How well do first-principles methods describe CeZnSbO (P4/nmm)?

Lattice constant a
- expt.: 4.199 Å (293 K, Guinier powder X-ray diffraction)
- calculated, GGA-PBEsol: 4.09 Å
- calculated, DFT-LDA: 4.061 Å

Lattice constant c
- expt.: 9.474 Å (powder, 293 K, X-ray diffraction)
- expt.: 9.487 Å (293 K, Guinier powder X-ray diffraction)
- calculated, GGA-PBEsol: 9.379 Å
- calculated, DFT-LDA: 9.254 Å